Re1 S1 Te3 V1 in P3m1, on the lattice of WReSTe3 by PBE+D3(BJ) => net magnetic moment 0.06 μB/atom
Ag6 In1 Si1 in P4/mmm, +1.5% biaxial strain in the (001) plane by DFT (PBE) => volume 18.3 Å³/atom
Pb4Sb2S5Te2 in R-3m, -1.6% uniaxial strain along [1-100] by r2SCAN+rVV10 => mean transverse strain 0.523 %
ordered Sn$_{0.2}$Si$_{0.8}$C in R3m by DFT (LDA) => lattice constant a 3.160 Å, lattice constant c 38.99 Å, density 4.300 g/cm³, mean distance to the nearest neighbour 1.892 Å, shortest distance from C to its first shell of neighbours 1.835 Å, longest distance from C to its first shell of neighbours 2.041 Å
O6 Pb1 Sr1 Ti2 in Pmm2 by DFT (PBE) (remark: doubtful) => mean electron effective mass 0.95 m_e
rubidium hexafluorohafnate(IV) in P-3m1 by HSE03 => computed band gap 8.94 eV
C4 Ge2 Hf3 Ta3 in P3m1 by rev-vdW-DF2 => density of states within about 0.4 eV of the Fermi level 0.512 states/eV per atom
titanium(IV) oxide in P4$_2$/nmc by CHGNet 0.3.0 (machine-learned potential) => volume 10.4 Å³/atom; vs expt.: TiO2 (P42/mnm): volume = 10.41 Å³/atom (diffraction)
Co3 Ir1 Si4 in R3 by MACE-MPA-0 (machine-learned potential) => volume 11.5 Å³/atom
Pt5InP in P4/mmm, +1.5% biaxial strain in the (001) plane by DFT (PBEsol) => strain normal to the (001) plane -1.383 %
Cl1 P2 Sr1 Ta1 in Ima2, +1.2% biaxial strain in the (001) plane by DFT (PBEsol) (remark: doubtful) => density of states within about 0.2 eV of the Fermi level 0.157 states/eV per atom
Ge2 Ta1 Ti1 in Amm2 by DFT (LDA) => density of states at the Fermi level 0.456 states/eV per atom, mean Fermi velocity 5.918 10⁵ m/s
K2WAgCl6 in Fm-3m by PET-MAD-S 1.6 (machine-learned potential) (remark: without LO-TO splitting) => highest zone-center phonon frequency 348 cm-1
Re1 Ru1 V2 in Fm-3m by DFT (PBEsol) => volume 13.3 Å³/atom
SrSiCS, sheet by hybrid DFT (HSE06) (remark: doubtful: this k-mesh is coarse for a metal) => work function 5.42 eV
ordered Zn$_{0.5}$Hg$_{0.5}$Se$_{0.5}$Te$_{0.5}$ in R3m by Stillinger-Weber (force field) => bulk modulus 55 GPa
zirconium orthogermanate in Pmn2$_1$, on the lattice of TiGeO4 by DFT (PBEsol) => mean distance to the nearest neighbour 1.894 Å, mean distance from the Zr site to its 6 nearest neighbours 2.016 Å
Co9 Mg5 Sb7 in P-6 by DFT (PBE) (remark: doubtful: it includes the strain energy of another functional's geometry) => formation energy 0.08 eV/atom
Bi1 Ge1 Sb1 Te4, sheet, +2% uniaxial strain in its plane, at right angles to a shortest lattice vector, other dimensions held by DFT (PBE) => computed band gap 0.22 eV
O2 Sn1 Zn1 in P4mm by vdW-DF2 => mean electron effective mass 0.40 m_e
ordered Si$_{0.5}$Ge$_{0.5}$ in Cc, -2% biaxial strain in the (010) plane by GFN1-xTB (tight binding) => energy relative to the unstrained cell 8.812 meV/atom, mean in-plane stress, positive in tension -3.041 GPa
Pt2 Se6 Ti1 in P-3m1, +1.2% biaxial strain in the (0001) plane by PBE+D3(BJ) => strain normal to the (0001) plane -1.248 %
ordered Cd$_{0.25}$Zn$_{0.75}$O in Cm by DFT (r2SCAN) => formation energy -1.51 eV/atom
Al1 Ga1 O5 Sn1 in P2/m by LAK (remark: doubtful: it includes the strain energy of another functional's geometry) => formation energy -2.46 eV/atom
W3VS2Se6 in P3m1 by optB88-vdW => net magnetic moment 0.07 μB/atom
Ca1 Cd1 S8 Sn6 in P-42m by DFT (PBE) => volume 33.1 Å³/atom
stannic selenide in Fd-3m by PET-OMat-S (machine-learned potential) => volume 27.8 Å³/atom; vs expt.: SnSe2 (P-3m1): volume = 25.64 Å³/atom (diffraction)
theta-TaN in P-6m2, +3.6% uniaxial strain along [0001], other dimensions held by DFT (PBEsol) => lowest optical phonon at the zone centre (negative if imaginary) 483.9 cm⁻¹
strontium iron niobate in P4/mmm by DFT (r2SCAN) => net magnetic moment 0.47 μB/atom
Co6 Ge6 In1 in P6/mmm by DFT (PBE) => lattice constant a 5.115 Å, lattice constant c 7.826 Å
Au1 Te2 Tl1 in I-4m2, -2.25% biaxial strain in the (001) plane by MACE-MPA-0 (machine-learned potential) (remark: without LO-TO splitting) => highest zone-center phonon frequency 112 cm-1
Föppl-structure dilithium peroxide, -1.5% biaxial strain in the (0001) plane by DFT (r2SCAN) => volume 8.0 Å³/atom; vs expt.: unstrained LiO (P63/mmc): volume = 8.37 Å³/atom (diffraction)